Calculated properties

Q: What does PBEsol give for CrVO3 (space group R3c)?
A: The volume is 9 Å³/atom.

Q: What does r2SCAN give for TaNbO4 (space group Cmmm) (at 5 GPa)?
A: The volume is 12 Å³/atom.

Q: What does PET-MAD-S 1.6 (machine-learned potential) give for trigonal Al2Ga3InN3P3 (space group P31m)?
A: The volume is 16 Å³/atom.

Q: What does PBE give for cubic RuSi2 (space group Fm-3m)?
A: The volume is 15 Å³/atom.

Q: What does PBEsol give for orthorhombic dicalcium cuprate (Ca2CuO3) (space group Immm)?
A: The volume is 12 Å³/atom.
When it is measured, the volume is 12.56 Å³/atom (diffraction).

Task: estimate the MACE-MPA-0 (machine-learned potential) result for orthorhombic CuO6ScSn2 (space group Pmm2).
Answer: volume 13 Å³/atom

Task: estimate the PBE result for orthorhombic CoPdPtZn (space group Pmm2).
Answer: volume 14 Å³/atom

Task: estimate the PBEsol result for PbB2CGe (space group Ima2) (at 9 GPa).
Answer: volume 14 Å³/atom

Task: estimate the MS2 result for trigonal CN2Ti2W (space group P3m1).
Answer: volume 10 Å³/atom

Task: estimate the PBE result for trigonal Ag2AlCo (space group P3m1) (without spin polarization).
Answer: volume 15 Å³/atom

Q: What does SCAN give for monoclinic Ge5N8Si (space group Pm)?
A: The volume is 12 Å³/atom.

Task: estimate the LDA result for rhombohedral Al3Ga4Sb7 (space group R3m).
Answer: volume 28 Å³/atom

Task: estimate the rigid-ion Morse (force field) result for tetragonal Ba2O6TiZr (space group P4/mmm) ((110) in-plane biaxial strain of +1%).
Answer: volume 14 Å³/atom

Q: What does PET-MAD-S 1.6 (machine-learned potential) give for tetragonal GeN2Sr (space group P4/nmm)?
A: The volume is 14 Å³/atom.

Task: estimate the r²SCAN+D3(BJ) result for Hf3Zr2S5Te5 (space group P3m1) (+0.5% biaxial strain in the (0001) plane).
Answer: volume 27 Å³/atom

Task: estimate the PBEsol result for orthorhombic GaInP2 (space group Pmn2_1).
Answer: volume 23 Å³/atom

Q: What does PBEsol give for orthorhombic BiNbTe4 (space group Imma) ((010) in-plane biaxial strain of -0.5%)?
A: The volume is 32 Å³/atom.

Task: estimate the PBE result for MnCoPtNi (space group Pmmm) (+1.5% biaxial strain in the (001) plane).
Answer: volume 13 Å³/atom

Q: What does PBE give for monoclinic Ba2F3N3Ti2 (space group Cm)?
A: The volume is 15 Å³/atom.

Task: estimate the r2SCAN result for cubic KTO ((001) in-plane biaxial strain of -2%).
Answer: volume 12 Å³/atom
Experiment gives unstrained KTaO3 (Pm-3m) a volume of 12.69 Å³/atom (298 K, diffraction).

Q: What does LAK give for orthorhombic CaO6SrTi2 (space group Cmcm)?
A: The volume is 12 Å³/atom.

Q: What does PET-OMAD-S (machine-learned potential) give for w-boron nitride?
A: The volume is 6 Å³/atom.
Measurements on BN (F-43m) find a volume of 5.91 Å³/atom (diffraction).

Task: estimate the PET-OMat-S (machine-learned potential) result for tetragonal Fe2MnNi2 (space group P4/mmm) (under uniaxial strain of -1.5% in the [001] direction).
Answer: volume 11 Å³/atom

Q: What does LDA give for NbMoSe3Te (space group P3m1) (+1.6% biaxial strain in the (0001) plane)?
A: The volume is 21 Å³/atom.

Q: What does SevenNet-l3i5 (machine-learned potential) give for orthorhombic magnesium manganite (MgMn2O4) (space group Fddd) (remark: doubtful)?
A: The volume is 11 Å³/atom.
In experiments on MgMn2O4 (I41/amd), the volume is 10.88 Å³/atom (diffraction).

Task: estimate the SevenNet-0 (machine-learned potential) result for hexagonal AlInO6Sc2 (space group P-6m2).
Answer: volume 12 Å³/atom

Task: estimate the PET-OMat-S (machine-learned potential) result for BaSrTi2O6 (space group P4/mmm) (+1.5% biaxial strain in the (001) plane).
Answer: volume 13 Å³/atom

Q: What does PBE+D3(BJ) give for SiC (space group P63/mmc)?
A: The volume is 8 Å³/atom.
When SiC (R3m) is measured, the volume is 10.36 Å³/atom (diffraction).

Q: What does EAM (force field) give for TiW (space group P21/m) (+1% biaxial strain in the (001) plane)?
A: The volume is 17 Å³/atom.

Q: What does PBE give for monoclinic HfNb2S8Zr (space group C2/m)?
A: The volume is 22 Å³/atom.

Task: estimate the PBEsol result for rutile titanium dioxide (space group P4_2/mnm) ((001) in-plane biaxial strain of -1.2%).
Answer: volume 10 Å³/atom
In experiments on unstrained TiO2 (P42/mnm), the volume is 10.39 Å³/atom (300 K, diffraction).

Task: estimate the MACE-MPA-0 (machine-learned potential) result for trigonal HgMg3SSeTe2 (space group P3m1).
Answer: volume 30 Å³/atom